Computed values

LiGaO2 (space group Pna21) by Boltzmann equation in r2SCAN => wave-like tunneling fraction of the lattice thermal conductivity at 300 K calculated with r2SCAN 0.95 %, r2SCAN Boltzmann-transport lattice thermal conductivity anisotropy (highest/lowest direction) at 300 K 1.16, lattice thermal conductivity along the least conductive direction at 300 K (BTE, r2SCAN) 20.14 W/m·K, r2SCAN average phonon linewidth-to-frequency ratio at 300 K 0.9 %, direction-averaged lattice contribution to the thermal conductivity at 300 K from Boltzmann transport theory at the r2SCAN level 21.79 W/m·K [measured: thermal conductivity 17 W/(m K) (single crystal, 295 K, 3-omega)]
Zn3InAlO6 (space group R3m) by Boltzmann equation in r2SCAN => wave-like tunneling fraction of the lattice thermal conductivity at 300 K calculated with r2SCAN 0.89 %, r2SCAN Boltzmann-transport lattice thermal conductivity anisotropy (highest/lowest direction) at 300 K 2.04, lattice thermal conductivity along the least conductive direction at 300 K (BTE, r2SCAN) 15.01 W/m·K, r2SCAN average phonon linewidth-to-frequency ratio at 300 K 1.0 %, direction-averaged lattice contribution to the thermal conductivity at 300 K from Boltzmann transport theory at the r2SCAN level 25.37 W/m·K
orthorhombic Ba2SiO4 by Boltzmann equation in r2SCAN => wave-like tunneling fraction of the lattice thermal conductivity at 300 K calculated with r2SCAN 27.49 %, r2SCAN Boltzmann-transport lattice thermal conductivity anisotropy (highest/lowest direction) at 300 K 1.31, lattice thermal conductivity along the least conductive direction at 300 K (BTE, r2SCAN) 1.02 W/m·K, r2SCAN average phonon linewidth-to-frequency ratio at 300 K 4.8 %, direction-averaged lattice contribution to the thermal conductivity at 300 K from Boltzmann transport theory at the r2SCAN level 1.18 W/m·K
AgAlTe2 (space group I-42d) by Boltzmann equation in r2SCAN => wave-like tunneling fraction of the lattice thermal conductivity at 300 K calculated with r2SCAN 4.93 %, r2SCAN Boltzmann-transport lattice thermal conductivity anisotropy (highest/lowest direction) at 300 K 1.04, lattice thermal conductivity along the least conductive direction at 300 K (BTE, r2SCAN) 1.58 W/m·K, r2SCAN average phonon linewidth-to-frequency ratio at 300 K 2.6 %, direction-averaged lattice contribution to the thermal conductivity at 300 K from Boltzmann transport theory at the r2SCAN level 1.63 W/m·K
Zn2Ge2As3P (space group C2) by Boltzmann equation in r2SCAN => wave-like tunneling fraction of the lattice thermal conductivity at 300 K calculated with r2SCAN 0.47 %, r2SCAN Boltzmann-transport lattice thermal conductivity anisotropy (highest/lowest direction) at 300 K 1.07, lattice thermal conductivity along the least conductive direction at 300 K (BTE, r2SCAN) 18.47 W/m·K, r2SCAN average phonon linewidth-to-frequency ratio at 300 K 0.8 %, direction-averaged lattice contribution to the thermal conductivity at 300 K from Boltzmann transport theory at the r2SCAN level 19.16 W/m·K
YGa3N4 (space group Cm) by Boltzmann equation in r2SCAN => wave-like tunneling fraction of the lattice thermal conductivity at 300 K calculated with r2SCAN 0.51 %, r2SCAN Boltzmann-transport lattice thermal conductivity anisotropy (highest/lowest direction) at 300 K 2.17, lattice thermal conductivity along the least conductive direction at 300 K (BTE, r2SCAN) 16.24 W/m·K, r2SCAN average phonon linewidth-to-frequency ratio at 300 K 0.7 %, direction-averaged lattice contribution to the thermal conductivity at 300 K from Boltzmann transport theory at the r2SCAN level 24.16 W/m·K
Li2Zn3F8 (space group C2/m) by Boltzmann equation in r2SCAN => wave-like tunneling fraction of the lattice thermal conductivity at 300 K calculated with r2SCAN 10.86 %, r2SCAN Boltzmann-transport lattice thermal conductivity anisotropy (highest/lowest direction) at 300 K 2.10, lattice thermal conductivity along the least conductive direction at 300 K (BTE, r2SCAN) 2.69 W/m·K, r2SCAN average phonon linewidth-to-frequency ratio at 300 K 3.6 %, direction-averaged lattice contribution to the thermal conductivity at 300 K from Boltzmann transport theory at the r2SCAN level 4.51 W/m·K
NdPdBi (space group F-43m) by Boltzmann equation in r2SCAN => wave-like tunneling fraction of the lattice thermal conductivity at 300 K calculated with r2SCAN 0.75 %, r2SCAN Boltzmann-transport lattice thermal conductivity anisotropy (highest/lowest direction) at 300 K 1.00, lattice thermal conductivity along the least conductive direction at 300 K (BTE, r2SCAN) 4.74 W/m·K, r2SCAN average phonon linewidth-to-frequency ratio at 300 K 0.9 %, direction-averaged lattice contribution to the thermal conductivity at 300 K from Boltzmann transport theory at the r2SCAN level 4.74 W/m·K